Computed values

When orthorhombic WFe2B3 in Cmcm is calculated with DFT (PBE), the cell volume per atom is 8.8 Å3/atom.
We ran DFT (PBE) on rhombohedral europous carbonate in R3m (at 12 GPa) and found that its cell volume per atom is 11.0 Å3/atom.
When orthorhombic LiScSTe in Pmm2 is calculated with DFT (PBEsol), the cell volume per atom is 21.7 Å3/atom.
When orthorhombic GeSiCSn in Pmm2 (at 4.5 GPa) is calculated with rev-vdW-DF2, the cell volume per atom is 17.9 Å3/atom.
When InAlP2 in P-4m2 is calculated with SevenNet-l3i5 (machine-learned potential), the cell volume per atom is 23.6 Å3/atom.
We ran DFT (PBE) on hollandite KIr4O8 in I4/m (under biaxial strain of -1% in the (001) plane) and found that its cell volume per atom is 12.4 Å3/atom. In experiments on unstrained KIr4O8 (I4/m), the volume is 12.23 Å³/atom (110 K, diffraction).
When triclinic Al2SnO5 in P-1 (under biaxial strain of -1.6% in the (001) plane) is calculated with DFT (PBE), the cell volume per atom is 10.8 Å3/atom.
We ran MACE-MPA-0 (machine-learned potential) on trigonal Sr2TiMnTe6 in P-3m1 and found that its cell volume per atom is 31.1 Å3/atom.
We ran SevenNet-l3i5 (machine-learned potential) on monoclinic ordered Sn0.5Si0.5O2 in C2 (at 1.5 GPa) and found that its cell volume per atom is 17.4 Å3/atom.
When rhombohedral ordered In0.2Ga0.6Al0.2Sb in R3m (under biaxial strain of -2% in the (0001) plane) is calculated with DFT (PBE), the cell volume per atom is 30.4 Å3/atom.
When monoclinic ScGa2In3N6 in C2/m (uniaxial strain ε = +2% along [001]) is calculated with DFT (PBEsol), the cell volume per atom is 11.4 Å3/atom.
We ran DFT (PBE) on HfZrNbN3 in Imm2 (-0.8% biaxial strain in the (001) plane) and found that its cell volume per atom is 11.4 Å3/atom.
When AuCdPb8 in C222 is calculated with DFT (PBE), the cell volume per atom is 31.3 Å3/atom.
When tetragonal ordered In0.8Ga0.2Bi in I-4m2 is calculated with DFT (PBE), the cell volume per atom is 38.9 Å3/atom.
When trigonal Sn4Ge7Si in P3m1 is calculated with GFN1-xTB (tight binding), the cell volume per atom is 26.8 Å3/atom.
When ScTaSbP in P-6m2 (-2.4% uniaxial strain along [1-100]) is calculated with PET-OMat-S (machine-learned potential), the cell volume per atom is 19.8 Å3/atom.